Computed values

| compound | symmetry | system | method | result | experiment |
|---|---|---|---|---|---|
| NbTlBa2O6 | No. 87 | - | DFT-r2SCAN | bulk modulus 140 GPa | - |
| fergusonite NbLaO4 | - | +2% (010) biaxial strain | optB88-vdW | computed minimum vertical band gap 3.769 eV | NbLaO4 (C2/c): optical gap 4.35 eV (from a fit that allows for excitons, at an unstated temperature, by diffuse reflectance, on a powder) |
| orthorhombic InLaO3 | - | -0.75% uniaxial strain parallel to [100] | r2SCAN0 | computed minimum vertical band gap 5.639 eV; strain energy E_s 0.414 meV per atom; applied uniaxial stress (σ > 0 for tension) -1.281 GPa | - |
| RuV3 | No. 63 | - | DFT-HSE06 | V/N 12.9 Å^3/atom | - |